## Hg₄O₂BrF in C2, no. 5
HSE results
calculated Eg (direct): 2.81 eV

## KMo₂Se₄ in Pmm2, no. 25
r²SCAN results
calculated Eg (direct): 0.32 eV

## CuCd₂InSe₄ in I4̄2m, no. 121
HSEsol results
formation energy: -0.65 eV/atom

## β-NaGaO₂
r2SCANh results
formation energy: -2.08 eV/atom

## Sb(NH₃)Cl₅ in Cm, no. 8
r2SCAN+D4 results
formation energy: -0.68 eV/atom

## MnGeO₂(OH)₂ in Fdd2, no. 43
r2SCAN+U results
volume: 8.3 Å3/atom

## YAgSe2 in P212121
r2SCAN+rVV10 results
rigidity modulus: 25 GPa
Young modulus: 66 GPa

## RbMn₄AsSe₃ in Amm2, no. 38
r²SCAN results
formation energy: -0.92 eV/atom

## Si2O3(SO4) in C2221
HSE results
magnetic moment: 0.00 μ_B/atom

## Ru₂BeSi in Fm3̄m, no. 225
GGA-PBE results
formation energy: -0.53 eV/atom

## SmPd₂P₂ in I4/mmm, no. 139
GGA-PBEsol results
PBEsol band gap excluding f states (at the Hubbard-I valence): 0.0 eV

## BaSmCuSe₃ in Cmcm, no. 63
GGA-PBE results
volume: 27.0 Å3/atom

## LuGaN₂ in P3m1, no. 156
G0W0 from r2SCAN results
calculated Eg,dir − Eg (G0W0, no excitonic effects): 0.00 eV

## YTiSi in P4/nmm
GGA-PBE results
volume: 20.6 Å3/atom

## H₃₀Si₁₄C₆O₂₅ in R3̄, no. 148
r2SCAN+rVV10 results
magnetic moment: 0.00 μ_B/atom

## Pb8Fe3F24 in P-1
r2SCAN+U results
volume: 14.6 Å3/atom
measured: volume 14.61 Å³/atom (diffraction)